Computed values

NbIrSi (space group F-43m); HSE06; calculated energy band gap: 1.16 eV
Pt2AgAu (space group P2/m), +2% biaxial strain in the (001) plane, other dimensions held; HSE06; calculated energy band gap: 0.00 eV
NaBrF2 (space group P63/mmc), at 16 GPa; r2SCAN; calculated energy band gap: 0.95 eV
scheelite CaWO4, under 6 GPa pressure; r2SCAN; calculated energy band gap: 4.57 eV
HfNbSi2C4 (space group P3m1); r²SCAN+rVV10; calculated energy band gap: 0.00 eV
BN (space group Fmm2), shear strain of +1.8% between the [001] and [010] directions; GFN1-xTB (tight binding); calculated energy band gap: 3.79 eV [measured: unstrained BN (h-BN, P63/mmc): band gap 5.9 eV (approximate)]
SrZrP2O8 (space group C2/m); PBE0+SOC; calculated energy band gap: 6.74 eV
Be2ZnSe2Te (space group I-4m2); r²SCAN+SOC; calculated energy band gap: 2.36 eV
4H-ZnS (space group P63mc), +2.4% biaxial strain parallel to (0001); MN15; calculated energy band gap: 4.70 eV [measured: unstrained ZnS (4H, P63mc): band gap 3.85 eV]
InBNP (space group Pmc21); HSE06; calculated energy band gap: 0.00 eV
Ta3Sn (space group Pm-3n), -1.5% uniaxial strain along [111], other dimensions held; HSE06; calculated energy band gap: 0.00 eV [measured: unstrained Ta3Sn (A15, Pm-3n): band gap 0 eV (a metal, no gap)]
Hf2ZrS2Se4 (space group C2/m), -3% biaxial strain parallel to (001); TASK; calculated energy band gap: 0.98 eV
LaPtAs (space group I41md), +3% (110) biaxial strain, out-of-plane dimension fixed; HSE06; calculated energy band gap: 0.00 eV
In3AlAs3Sb (space group Pmm2); PBEsol; calculated energy band gap: 0.00 eV
Au3TaS3Te (space group R3m); HSE06; calculated energy band gap: 1.51 eV
Hg2Cl3I (space group Pmm2); HLE17; calculated energy band gap: 1.49 eV
MgCdPt2In2 (space group P-4m2); HSE06; calculated energy band gap: 0.00 eV
CdIrNiPb (space group F-43m); HSE06; calculated energy band gap: 0.00 eV
LiBiW2O8 (space group I-4); DD-r²SCANH+SOC; calculated energy band gap: 4.37 eV
Ba2AuO2Br (space group R-3m); RS-DDH; calculated energy band gap: 4.41 eV
Zr3CoAu5Al3 (space group Imm2); HSEsol+SOC; calculated energy band gap: 0.00 eV
MgGa2Se2Te2 (space group C2), +1% biaxial strain parallel to (100); vdW-DF-cx; calculated energy band gap: 1.41 eV
BaSrAl4 (space group Imm2); HSE06; calculated energy band gap: 0.00 eV
TeO2 (space group Fdd2); PBE0; calculated energy band gap: 5.13 eV [measured: TeO2 (amorphous): optical gap 3.79 eV (bulk glass)]
CeFeGe3 (space group I4mm), +2% axial strain in the [001] direction; PBEsol; calculated energy band gap: 0.00 eV [measured: unstrained CeFeGe3 (I4mm): band gap 0 eV (a metal, no gap)]
BaZn2AlSn (space group I4mm); HSE06; calculated energy band gap: 0.00 eV
FrPtF6 (space group R-3m), +2% biaxial strain parallel to (0001); HSE06 (remark: doubtful: the cell isn't fully relaxed); calculated energy band gap: 0.00 eV
Sr4GeSI2 (space group P2/m); TM; calculated energy band gap: 0.00 eV
Ta2Nb3VC6 (space group P3m1); HSE06; calculated energy band gap: 0.00 eV
TaRuC (space group P-62m); LDA; calculated energy band gap: 0.00 eV
Sc2TiAlC (space group P4/mmm); HSE06; calculated energy band gap: 0.00 eV
InGa2Al3Sb6 (space group P3m1); HISS+SOC; calculated energy band gap: 0.65 eV